orthorhombic N8Nb7Ta (space group Fmm2) by MACE-MPA-0 (machine-learned potential) → formation energy -1.1 eV atom⁻¹
cubic strontium copper tungstate (space group Fm-3m) by DFT-PBEsol → electronic DOS in a window of about ±0.2 eV centered on the Fermi energy 0.194 states/eV per atom, spin polarization around the Fermi energy -90.42 %, maximum local spin moment 0.633 μB; vs experimental value: Sr2CuWO6 (I4/m): ordered moment = 0.57 μB (for Cu, at 3 K, by neutron diffraction, on a powder)
tetragonal BaLaMn2O6 (space group P4/mmm), FM state by DFT (LDA) → electronic DOS in a window of about ±0.2 eV centered on the Fermi energy 0.122 states/eV per atom, spin polarization around the Fermi energy 93.24 %, maximum local spin moment 2.823 μB
trigonal Ag2AuSn (space group P3m1) by PET-OMat-S (machine-learned potential) → formation energy 0.0 eV atom⁻¹
tetragonal lead(II) zirconate (space group P4mm), +1% (001) biaxial strain by PET-MAD-S 1.6 (machine-learned potential) → strain-induced change in total energy 2.129 meV/atom, average in-plane stress (tensile positive) 2.325 GPa
cubic Br8CdNa6 (space group Fm-3m), at the lattice parameters of Na6CdCl8 by DFT (LDA) (remark: doubtful) → hole conductivity effective mass (directional harmonic mean) 1.288 m₀
Ta2Mo4CN5 (space group P3m1) by r²SCAN+rVV10 → electronic DOS in a window of about ±0.4 eV centered on the Fermi energy 0.372 states/eV per atom
molybdenum(IV) telluride, nanosheet by DFT-PBE → electronic DOS in a window of about ±0.4 eV centered on the Fermi energy 0.300 states/eV per atom
orthorhombic Cd2Se3TeZn2 (space group Fmm2) by PET-OMat-S (machine-learned potential) (remark: without LO-TO splitting) → highest optical phonon frequency at Γ 187 cm-1
orthorhombic dicobalt germanide (space group Pnma), -1% (010) biaxial strain by DFT-PBEsol → lattice parameter a 4.911 Å, lattice parameter b 3.816 Å, c 7.077 Å, D_calc 9.543 g cm⁻³, avg. NN distance rNN 2.349 Å, shortest Co–X distance (X in the first shell) 2.330 Å; vs experimental value: Co2Ge (orthorhombic Co2Si-type, Pnma): a = 5.02, b = 3.82, c = 7.26 Å (XRD, on the paper's own axes); unstrained Co2Ge (hexagonal, P63/mmc): density = 8.91 g/cm³ (theoretical)
Ga5InN6 (space group P3m1), -0.5% biaxial strain in the (0001) plane by DFT-PBE → hole conductivity effective mass (directional harmonic mean) 0.495 m₀, strain-induced change in total energy 0.708 meV/atom, average in-plane stress (tensile positive) -1.833 GPa
tetragonal Ag2I6PbSn (space group P4/m) by optB88-vdW (remark: doubtful: the gap is so narrow that the bands may be crossed or inverted) → calculated lowest direct bandgap 0.873 eV
triclinic Fe7Mn2O17Sr4 (space group P1) by PBE+U → formation energy -2.1 eV atom⁻¹
rhombohedral AlGaO3 (space group R3c) by DFT-PBEsol → volume per atom 9 Å^3/atom
trigonal AlInN2 (space group P3m1) by DFT (LDA) → C33 330.4 GPa, C44 62.27 GPa
cubic HgY (space group Pm-3m), +2% (001) biaxial strain by PET-OMat-S (machine-learned potential) → strain-induced change in total energy 5.379 meV/atom, average in-plane stress (tensile positive) 1.658 GPa
spinel trihafnium tetranitride by vdW-DF-cx → modulus of rigidity (Hill average) 96.48 GPa, polycrystalline Young's modulus (Hill) 254.6 GPa, C11 333.9 GPa, C12 185.6 GPa, C44 115.1 GPa
tetragonal cobaltous fluoride (space group P4_2/mnm), +0.8% (001) biaxial strain by DFT-PBEsol → strain perpendicular to the (001) plane -0.744 %
CuAu-I-type MnPt, +3% axial strain along [001] at fixed cross-section by PET-OMat-S (machine-learned potential) (remark: doubtful: it relaxed to a cell whose proportions differ from the given one's by over 8%) → strain-induced change in total energy 8.923 meV/atom, axial stress under uniaxial loading (tensile positive) 6.212 GPa
monoclinic In2SeTe (space group Cm), -0.8% axial strain in the [100] direction by PBE+D3(BJ) → maximum distance from In to its first-shell neighbors 2.849 Å, strain averaged over the two transverse directions 0.229 %
titanium(IV) oxide(B) (space group C2/m), +0.75% (100) biaxial strain by GFN1-xTB (tight binding) → calculated lowest direct bandgap 2.116 eV; vs experimental value: unstrained TiO2 (anatase, I41/amd): smallest direct gap = 3.5 eV
2H-gallium monoarsenide, +2% (10-10) biaxial strain by GFN1-xTB (tight binding) → strain-induced change in total energy 6.591 meV/atom, average in-plane stress (tensile positive) 2.136 GPa
orthorhombic GeSc2Se2Te2 (space group Imm2), -3% (001) biaxial strain by PET-MAD-S 1.6+D3(BJ) (machine-learned potential) → volume per atom 25 Å^3/atom
orthorhombic AsB3N2 (space group Imm2) by DFT-PBE → electronic DOS in a window of about ±0.2 eV centered on the Fermi energy 0.010 states/eV per atom